First-principles data

1. monoclinic TaAs$_{2}$ (1 0 0) surface in C2/m, 4.1 Å thick: DFT-PBEsol WF 5.06 eV
2. C40 TaSi$_{2}$ (0001) surface in P6$_{4}$22, 10.9 Å thick: DFT-PBEsol WF 4.25 eV; vs experiment: TaSi2 (P6222): work function = 4.71 eV (298 K)
3. fcc Pd (1 1 0) surface, 21.9 Å thick: DFT (r2SCAN) WF 4.80 eV; vs experiment: work function = 5.07 eV ((110) face, from a review of measurements)
4. orthorhombic WZrSi$_{2}$ (0 1 0) surface in Pmc2$_{1}$, 10.0 Å thick: optB88-vdW WF 3.78 eV
5. orthorhombic CoNiB (0 1 0) surface in Ima2, 7.4 Å thick: DFT-PBEsol WF 4.43 eV
6. orthorhombic W$_{2}$MoGe$_{2}$Si$_{4}$ (1 0 0) surface in Fmm2, 6.9 Å thick: DFT-PBEsol WF 4.39 eV
7. NiCu in C2/m, (100) surface, 12.1 Å film: DFT-PBEsol WF 5.16 eV
8. orthorhombic PtGe$_{2}$ (0 1 0) surface in Pnnm, 15.5 Å thick: DFT-PBEsol WF 4.63 eV
9. rhombohedral Pt$_{2}$Bi$_{3}$Sb (0001) surface in R-3, 4.0 Å thick: DFT-PBEsol WF 3.94 eV
10. Hf$_{2}$Si, slab cut parallel to the (101) plane, thickness: approx. 10 Å: DFT (r2SCAN) WF 3.40 eV
11. MnGa, (101) film, about 9 Å thick ({111} on the underlying cubic axes), with Sn for the outermost Ga: DFT-PBEsol WF 4.16 eV
12. monoclinic IrPd$_{3}$ (0 1 0) surface in P2$_{1}$/m, 3.9 Å thick: PW91 WF 5.22 eV
13. CsCl-type ZrRu (1 1 0) surface, 9.1 Å thick: DFT-PBE WF 4.34 eV
14. B2 MgY (1 1 0) surface in Pm-3m, 8.1 Å thick: DFT (LDA) WF 3.83 eV
15. cubic LuH$_{2}$ (1 1 0) surface, 8.8 Å thick: DFT (r2SCAN) WF 1.73 eV
16. orthorhombic TiPtSi$_{2}$ (0 1 0) surface in Pmc2$_{1}$, 9.4 Å thick: DFT (LDA) WF 5.01 eV